cubic Li$_3$Bi, -2.25% [111] uniaxial strain
functional: PBEsol0
calculated band gap: 1.29 eV
lab value: unstrained Li3Bi (Fm-3m): band gap 0.7 eV (thermal gap)

PdMn (space group Pm-3m), at the lattice parameters of HgMn
functional: RPBE
calculated band gap: 0.00 eV
lab value: unstrained PdMn (P4/mmm): band gap 0 eV (metallic, no gap)

CsKPdF$_6$ (space group F-43m)
functional: HSEsol
calculated band gap: 4.43 eV

InGaSe2, sheet, +3.2% uniaxial strain along a shortest lattice vector
functional: GGA-PBEsol
calculated band gap: 1.45 eV

Ca$_2$MgH$_4$Bi$_2$O$_{10}$ (space group P-1)
functional: HSE06@PBE
calculated band gap: 3.02 eV

B$_4$NAs$_3$ (space group Pmm2)
functional: B3LYP
calculated band gap: 1.68 eV

BaSrTi2O6 (space group P4/mmm)
functional: GW (G0W0 from PBE)
calculated band gap: 3.10 eV
lab value: Ba0.5Sr0.5TiO3 (alloy, Pm-3m): optical gap 3.05 eV (film, spin-coated at 5500 rpm on Si(100), annealed 850 C, reflectance Tauc plot)

RuNi$_7$Si$_4$ (space group P-3m1)
functional: GGA-PBEsol
calculated band gap: 0.00 eV

WMo$_3$SeTe$_7$, 2D sheet
functional: PBE+D3(BJ)
calculated band gap: 0.00 eV

ordered Hf$_{0.5}$Ti$_{0.5}$O$_2$ (space group P-4m2), pressurized to 20 GPa
functional: GW (G0W0 from PBE)
calculated band gap: 4.00 eV
lab value: Hf0.5Ti0.5O2 (orthorhombic, Pbcn): optical gap 3.42 eV (film, annealed, indirect allowed transition, XPS Hf:Ti 0.38:0.62, optical absorption)

NbWCN (space group Pmm2), +0.75% shear, axes [001] and [010]
functional: GGA-PBE
calculated band gap: 0.00 eV

4H-ZnS (space group P6$_3$mc), -1.5% biaxial strain parallel to (0001)
functional: GLLB-SC
calculated band gap: 3.54 eV
lab value: unstrained ZnS (4H, P63mc): band gap 3.85 eV

CoPt (space group P-6m2), at the lattice parameters of CoCu
functional: WC
calculated band gap: 0.00 eV
lab value: unstrained CoPt (P4/mmm): band gap 0 eV (metallic, no gap)

ordered Mg$_{0.75}$Zn$_{0.25}$O (space group P4/mmm), pressurized to 10 GPa
functional: HSE
calculated band gap: 4.83 eV

Cd2ZnTe3 (space group P3m1)
functional: GW (G0W0 from PBE)
calculated band gap: 1.15 eV

ordered Mg$_{0.5}$Zn$_{0.5}$O (space group R-3m), (0001) in-plane biaxial strain of -2.4%, no out-of-plane cell relaxation
functional: PBE0@PBE
calculated band gap: 5.21 eV
lab value: Mg0.5Zn0.5O (alloy): band gap 4.5 eV (film, metastable solid solution)

Pb$_2$NiWO$_6$ (space group Fm-3m), +2% axial strain along [001] at fixed cross-section
functional: HSE
calculated band gap: 3.52 eV

ordered W$_{0.75}$Mo$_{0.25}$O$_3$ (space group P4/mmm), pressurized to 9 GPa
functional: HSE06@PBE
calculated band gap: 1.86 eV

MgGeSn$_2$N$_4$ (space group C2), +1.5% shear, axes [001] and [010]
functional: PBE+D3
remark: doubtful: the cell isn't fully relaxed
calculated band gap: 0.83 eV

MgInAlO4 (space group R3m), +2% uniaxial strain along [1-100]
functional: HSE
calculated band gap: 4.25 eV

GaAs, (001) in-plane biaxial strain of +3%, no out-of-plane cell relaxation
functional: GGA-PBEsol
calculated band gap: 0.00 eV
lab value: unstrained GaAs (zincblende, F-43m): band gap 1.42 eV (300 K, spectroscopic ellipsometry)

HfTiBN (space group R3m), -1% biaxial strain parallel to (0001)
functional: GGA-PBE
calculated band gap: 0.00 eV

GaAl$_2$N$_3$ (space group P-3m1), +1.2% biaxial strain parallel to (10-10)
functional: GW (G0W0 from PBEsol)
calculated band gap: 3.99 eV
lab value: GaAl2N3 (alloy, P63mc): band gap 4.87 eV (film, optical transmittance and reflectance)

PtCoB2 (space group I-4m2), +1.5% biaxial strain in the (001) plane
functional: LDA
calculated band gap: 0.00 eV